Simulation summary

4H-zinc sulphide, -1% uniaxial strain parallel to [11̄00]
functional: PET-MAD-S 1.6 (machine-learned potential)
V/N: 19.5 Å³/atom
observed: unstrained ZnS (4-layer polytype, P63mc): volume 19.81 Å³/atom (diffraction)

CuInSb (space group I4mm, no. 107), cell parameters taken from AgInSb
functional: r²SCAN
remark: doubtful
mean magnitude of the group velocity on the Fermi surface: 8.733 10⁵ m/s

Sr2CaMgCl8 (space group Pmmm)
functional: HSE
configurational energy (Immm ordering taken as zero): 11.19 meV per atom

CsKTeSe (space group P3m1, no. 156), -1.2% uniaxial strain parallel to [112̄0]
functional: r²SCAN
electron effective mass m*: 0.37 m₀

HfZrIr₂Co₂Cd₂ (space group P4̄m2, no. 115)
functional: PBEsol+DMFT
maximum PM-phase persistent d-shell moment: 0.268 μ_B
largest equal-time local magnetic moment of any d shell: 1.454 μ_B
effective mass enhancement: 1.467

Au₂HgSiSe₃Te (space group Cm, no. 8)
functional: WC
remark: doubtful: it includes the strain energy of another functional's geometry
formation energy per atom: -0.10 eV/atom

WRe₃P₆Sb₂ (space group Cm, no. 8)
functional: GGA-PBEsol
electronic density of states near the Fermi level (within about 0.4 eV): 0.381 states/eV per atom

tetragonal bismuth oxide iodide (space group P4/nmm, no. 129)
functional: r2SCAN+D3(BJ)
calculated bandgap energy: 1.93 eV
observed: band gap 1.8 eV (PbFCl type, approximate)

ScV₂O₆ (space group C2/m, no. 12)
functional: GGA-PBEsol
V/N: 13.5 Å³/atom

K2Ag2TiSe4 (space group C222)
functional: HSE
onset energy of strong light absorption (abs. coeff. 10/μm): 3.074 eV
optical reflectance for 589 nm light: 17.61 %
n at 589 nm: 2.446
optical extinction coefficient at a wavelength of 589 nm: 0.000
n at 193 nm: 1.946
optical extinction coefficient at a wavelength of 193 nm: 1.114

In₂TiN₃ (space group Cmmm, no. 65)
functional: AM05
electronic density of states near the Fermi level (within about 0.4 eV): 0.356 states/eV per atom

Fe₆CN₂ (space group P3̄1m, no. 162)
functional: SevenNet-0 (machine-learned potential)
B0: 223 GPa

Co5Ni (space group Cmmm), -0.8% uniaxial strain along [100]
functional: r2SCAN+rVV10
electronic density of states near the Fermi level (within about 0.2 eV): 0.862 states/eV per atom
spin polarization near EF: -69.30 %
highest spin magnetic moment among all atomic sites: 1.964 μ_B
strain energy per atom: 0.184 meV per atom
σ_uniaxial (tensile > 0): -1.016 GPa

Mg3Zn3Se5Te (space group P3m1), on the lattice of Cd3Zn3Se5Te
functional: r²SCAN
median optical transition energy: 5.819 eV

TaSe2 (space group R-3m), +0.8% uniaxial strain along [1-100]
functional: vdW-DF2
electronic density of states near the Fermi level (within about 0.2 eV): 0.739 states/eV per atom
mean magnitude of the group velocity on the Fermi surface: 3.703 10⁵ m/s
strain energy per atom: 0.471 meV per atom
σ_uniaxial (tensile > 0): 0.717 GPa

hcp lutetium, +0.75% uniaxial strain parallel to [112̄0]
functional: vdW-DF2
V/N: 30.2 Å³/atom
observed: unstrained Lu (P63/mmc): volume 29.69 Å³/atom (diffraction)